Calculated properties

1. C8HCsN4O2 in P-1: r2SCAN r2SCAN-calculated gap in the absence of spin-orbit effects 1.77 eV
2. BaSeO4 in Pnma: r2SCAN avg. Bader charge (Ba) 1.72 e, avg. Bader charge (Se) 2.95 e, avg. Bader charge (O) -1.17 e
3. LaRhSbO in P4/nmm: r2SCAN shear modulus of elasticity 40.2 GPa, Young's modulus (Y) 104 GPa, lateral contraction ratio ν 0.30, ρ 7.81 g/cm^3, incompressibility K 83.1 GPa, universal elastic anisotropy index 0.69
4. Cs2Li2SiSe4 in P-1: r²SCAN+rVV10 formation energy from the elements -1.3 eV atom⁻¹
5. YSc2 in Cm: r2SCAN 4d-projected local density of states at the Fermi level per eV per yttrium atom 0.76, 3d-projected local density of states at the Fermi level per eV per scandium atom 0.79
6. ScAl2Sn in I4/mmm: r2SCAN worst-axis resistivity scaling figure of merit ρ_0 × λ 15.2 ×10⁻¹⁶ Ω m²
7. Cs2CaZn2O4 in C2/m: r2SCAN shortest Zn–O bond length 1.91 Å, shortest Ca–O bond length 2.37 Å, shortest Cs–O bond length 3.13 Å
8. CeCr4Am3O12 in Pm: r²SCAN+U (remark: One compound that might be among its lowest competing phases, Ce5Am11O24 (structure by analogy, space group P1, with 40 atoms in its primitive cell), went uncalculated, so the energy above the hull may be too low) E above hull 0.0 meV per atom
9. BaPtH6 in R-3m: r²SCAN with spin–orbit coupling Δ_SO 0.83 eV, energy separation of the spin-split valence bands 0.00 meV, spin-splitting coefficient α_VB 0.00 eV Å, spin splitting of the conduction band 0.00 meV, spin-splitting strength α in the conduction band 0.00 eV Å
10. SmV2O6(IO3) in Pbcm: r²SCAN shifted to the HSE06 gap index of refraction along a at a wavelength of 589 nm 2.17, index of refraction for b-polarized light (589 nm) 2.21, refractive index for 589 nm light polarised parallel to the c-axis 2.13
11. Y2Si in Cmcm: r2SCAN D(E_F) 0.27 per eV per atom
12. BaCu3Sb2 in C2/m: r2SCAN Cu–Cu nearest-neighbor distance 2.41 Å, shortest Cu–Sb bond length 2.56 Å, shortest Ba–Sb bond length 3.48 Å
13. PrPoCl in P4/nmm: r²SCAN+rVV10 m_e* 0.40 mₑ
14. Am2O2At in C2/m: r2SCAN D(E_F) 0.41 per eV per atom
15. C7H7BrO2 in P21: r²SCAN+rVV10 V/N 10 Å3/atom [observed: volume 10.61 Å³/atom (100 K, diffraction)]
16. La5Sn3N in C2/m: r2SCAN ⟨V_Bader⟩(La) 24.7 Å^3, ⟨V_Bader⟩(Sn) 42.2 Å^3, ⟨V_Bader⟩(N) 17.0 Å^3
17. Ir2VGa in I4/mmm: r2SCAN small-sphere absorption in water over the 400–700 nm range 6.6 μm²/μm³, small-sphere absorption in water over the 700–1350 nm range 3.6 μm²/μm³
18. Sr2Ag in C2/m: r2SCAN V/N 41 Å3/atom
19. Ba4YSn3O12 in Im-3m: r2SCAN logarithmic volume derivative of the magnetic moment 0.31, incompressibility K 143 GPa
20. Ca2Rh3ZnAs4 in P-4m2: r2SCAN small-sphere absorption in water over the 400–700 nm range 26 μm²/μm³, small-sphere absorption in water over the 700–1350 nm range 6.9 μm²/μm³
21. Pd4Ag3Ga in I4/mmm: r2SCAN elastic constant C11 196 GPa, elastic constant C12 93.7 GPa, elastic constant C13 139 GPa, elastic constant C33 158 GPa, elastic constant C44 71.7 GPa, elastic constant C66 34.4 GPa
22. MnFeB in Cmcm: r2SCAN 3d-projected local density of states at the Fermi level per eV per manganese atom 0.62, 3d-projected local density of states at the Fermi level per eV per iron atom 0.50, 2p-projected local density of states at the Fermi level per eV per boron atom 0.094
23. Pt5Sn in R32: r2SCAN worst-axis resistivity scaling figure of merit ρ_0 × λ 12.5 ×10⁻¹⁶ Ω m²
24. Mn3VS6 in R3: r2SCAN elastic constant C15 2.0 GPa
25. indium nitrate in Cc: r2SCAN calculated VBM–CBM gap 3.8 eV
26. Ca3LaSb3 in P213: HSE06 calculated E_g (direct) 1.28 eV, bandgap calculated with spin–orbit coupling (SOC) 1.01 eV, calculated direct band gap with SOC 1.06 eV
27. Sc3AuAl3Sn2 in P-62m: r2SCAN density of states at the Fermi energy including spin-orbit interaction 0.68 per eV per atom
28. cesium cadmium nitrite in R3: r²SCAN with spin–orbit coupling energy separation of the spin-split valence bands 4 meV, spin-splitting coefficient α_VB 0.14 eV Å, spin splitting of the conduction band 3 meV
29. TaMn3Rh4 in P4/mmm: r2SCAN saturation magnetization 1.41 T, degree of spin polarisation at the Fermi energy 54 %
30. CeCdSn2 in P4/mmm: r2SCAN size of the spin moment per cerium atom with spin-orbit interaction included 0.89 μ_B
31. Ti3Ga2Al3 in Pmmm: r2SCAN D(E_F) 0.45 per eV per atom
32. CeZrTaN3 in P21/m: r2SCAN reflectivity at 450 nm 35 %, reflectivity at 550 nm 42 %, reflectivity at 633 nm 45 %, reflectivity at 650 nm 45 %